Compound & Space group & Functional & Remark & Result & measured \\
\hline
HfMnF₆ & P1̄ & vdW-DF2 & - & net magnetic moment μ 0.0 μB per atom & - \\
ordered Mo₀.₅W₀.₅SSe & Cm & HSE & - & theoretical minimum direct band gap 1.966 eV & Mo0.5W0.5SSe (alloy, P63/mmc): optical gap = 1.74 eV (nanostructure, UV-Vis absorbance) \\
L12 SnPd₃ & Pm3̄m & LDA & without LO-TO splitting & ω_max(Γ) 213 1/cm & - \\
ordered Cs₁.₅K₀.₅AgSb & Pm & GGA-PBEsol & - & E_form -0.4 eV/atom & - \\
Al₂BP₂As & P3m1 & rMS-RPBEl & - & hole conductivity effective mass (directional harmonic mean) 0.297 m_e & - \\
ordered Sn₀.₂₅Ge₀.₇₅O₂ & Cmmm & r²SCAN & - & atomic volume 10 A^3/atom & - \\
AlAgNi & Cmcm & GGA-PBEsol & - & DOS near EF (about ±0.2 eV) 0.423 states/eV per atom; G_VRH 39.40 GPa; Hill-averaged Young's modulus 107.5 GPa; Poisson's ratio νH in the Hill approximation 0.364; aggregate compressional wave velocity VP 4.875 km/s; transverse wave speed cT in a polycrystalline solid 2.251 km/s & - \\
GaZn₂SrGe & I4mm & GGA-PBEsol & - & atomic volume 20 A^3/atom & - \\
Ir₂Ni & P3̄m1 & PBEsol+SOC & - & DOS near EF (about ±0.2 eV) 1.340 states/eV per atom & - \\
Cd₂SrO₃ & Cmmm & r²SCAN & - & E_form -1.6 eV/atom & - \\
KO3At & R3c & PET-MAD-S 1.6 (machine-learned potential) & - & atomic volume 17 A^3/atom & - \\
AgFr₂SbBr₂Cl₄ & I4/mmm & r2SCAN+D4 & - & ε(0) 12 & - \\
Ca3SeC3 & Cmmm & optB86b-vdW & - & theoretical electronic band gap 0.3 eV & - \\
Mo₂TaSi₆ & C222 & OFR2 & - & DOS near EF (about ±0.2 eV) 0.286 states/eV per atom & - \\
Al₃NiPtZnZr₃ & P6̄ & MACE-MPA-0 (machine-learned potential) & - & E_form -0.7 eV/atom & - \\
ZrNbW2C2 & Pm & r2SCAN+rVV10 & - & DOS near EF (about ±0.2 eV) 0.380 states/eV per atom & - \\